[r2SCAN+rVV10] TlGe2I5 (space group No. 140): D_calc = 5.73 g/cm^3, energy relative to competing phases = 54 meV per atom, cohesion energy = 2.58 eV atom⁻¹
[r²SCAN] LiPt2Ag2 (space group No. 166): magnetic moment = 0.00 μB/atom
[r2SCAN+rVV10] Rb2P3 (space group No. 69): atomic volume = 31.2 Å³/atom [experiment: volume 31.77 Å³/atom (diffraction)]
[r2SCAN+rVV10] TlTaOI4 (space group C2): calculated energy band gap = 0.94 eV
[r2SCAN with independent particles and G0W0's gap, at 589 nm] double perovskite Ba2MgMoO6, gap: G0W0, wavelength: 589, thickness: 500: sub-direct-gap refractive index n(589 nm) = 2.23, refractive-index anisotropy Δn at 589 nm (when below the direct energy gap) = 0.000
[an optimally tuned hybrid with spin-orbit coupling] Cs2PoSe3 (space group No. 8): calculated energy band gap = 2.04 eV
[HSE06] Rb2ZnTiO4 (space group Pc): calculated energy band gap = 5.25 eV
[isotropic Eliashberg theory in PBEsol] ScTiMo2C4 (space group No. 164): isotropic Eliashberg Tc = 21.2 K
[r2SCAN+D4] Te2SeO7 (space group No. 31): static dielectric constant = 14.2
[r2SCAN+rVV10] CaPoF6 (space group No. 148): formation enthalpy = -3.04 eV atom⁻¹
[r²SCAN] BaGaSnH (space group P3m1): calculated Kane energy at the minimum direct band gap = 12.95 eV
[r²SCAN] Rb2TlGe3F9 (space group No. 156): atomic volume = 19.6 Å³/atom
[r2SCAN+rVV10] KSrPS4 (space group No. 62): formation enthalpy = -1.37 eV atom⁻¹
[r2SCAN+D4] antimony triiodide (SbI3) (space group No. 62): formation enthalpy = -0.33 eV atom⁻¹ [experiment: SbI3 (R-3): formation enthalpy -100 kJ/mol, or -0.259 eV/atom (298 K)]
[r²SCAN] Rh2Pd2Be3Al (space group No. 123): atomic volume = 11.6 Å³/atom
[the learned potential PET-MAD, at its own relaxed structure and not DFT's] Ti3NbC2F4 (space group Pm): volume V after geometry optimisation with a machine-learned force field = 11.60 Å³/atom, E_f (MLIP energies, MLIP-relaxed geometries) = -2.325 eV atom⁻¹, energy relative to competing phases from a machine-learning potential at its own optimized geometries = 39 meV per atom